Task: estimate the r2SCAN+rVV10 result for bismuth telluride (P-3m1).
Answer: mean atomic volume 35.7 Å^3/atom
In the lab, Bi2Te3 (R-3m) shows a volume of 33.95 Å³/atom (diffraction).

Task: estimate the r²SCAN result for ScHf<sub>2</sub>NbN<sub>4</sub> (Cmmm).
Answer: mean atomic volume 11.3 Å^3/atom

Q: What does r²SCAN give for Hf<sub>3</sub>Ta<sub>7</sub>C<sub>6</sub> (R-3m)?
A: The mean atomic volume is 13.6 Å^3/atom.

Q: What does r²SCAN give for Li<sub>6</sub>CaBiSb<sub>2</sub> (Immm) (treated as non-magnetic)?
A: The mean atomic volume is 22.9 Å^3/atom.

Task: estimate the GGA-PBEsol result for CsTl<sub>2</sub>CuTiTe<sub>4</sub> (P2<sub>1</sub>2<sub>1</sub>2<sub>1</sub>).
Answer: mean atomic volume 33.9 Å^3/atom

Q: What does r²SCAN give for BaCu<sub>6</sub>Au<sub>2</sub>Te<sub>3</sub> (P4mm)?
A: The mean atomic volume is 20.4 Å^3/atom.

Q: What does r²SCAN give for Ca<sub>5</sub>MgZn<sub>8</sub>O<sub>2</sub>N<sub>8</sub> (P6<sub>3</sub>mc)?
A: The mean atomic volume is 12.4 Å^3/atom.

Q: What does r2SCAN+D4 give for cinnabar-type mercury selenide (P3<sub>2</sub>21)?
A: The mean atomic volume is 26.7 Å^3/atom.
Experiment gives HgSe (F-43m) a volume of 28.07 Å³/atom (diffraction).